[DFT (PBEsol)] Ca2MgAsSb in Cmc21, at 4 GPa (remark: without LO-TO splitting): maximum zone-center phonon frequency (no LO-TO splitting) = 311 cm^-1
[DFT (r2SCAN)] C15 NbCr2 in Fd-3m, -2.4% uniaxial strain along [110]: V/N = 13.7 A^3/atom [measured: unstrained NbCr2 (Fd-3m): volume 14.13 Å³/atom (diffraction)]
[DFT (LDA)] 4H-ZnS, at 5 GPa: computed band gap = 2.43 eV [measured: ZnS (4H, P63mc) at ambient pressure: band gap 3.85 eV]
[PET-MAD-S 1.6+D3(BJ) (machine-learned potential)] Cd2HgZnTe4 in P3m1, #156: E_f = -0.44 eV per atom
[DFT (PBEsol)] NbSnS4 in P2/m, #10: density of states within about 0.4 eV of the Fermi energy = 0.369 states/eV per atom
[r2SCAN+D3(BJ)] ZrTe2 in R-3m, +2.4% uniaxial strain along [11-20]: cell parameter along the c axis = 20.80 angstrom, crystallographic density Dx = 5.916 g/cm3, mean nearest-neighbor separation = 2.899 angstrom, shortest bond length from Te to its first coordination sphere = 2.899 angstrom, longest Te bond length in the first coordination shell = 2.917 angstrom, mean ε_trans = -0.490 % [measured: unstrained ZrTe2 (P-3m1): density 6.38 g/cm³]
[DFT (PBEsol)] Sc2SnO5 in Cmc21, #36: V/N = 11.7 A^3/atom
[PET-OMat-S (machine-learned potential)] LaTi2Ga4 in I4/mmm, #139: E_f = -0.50 eV per atom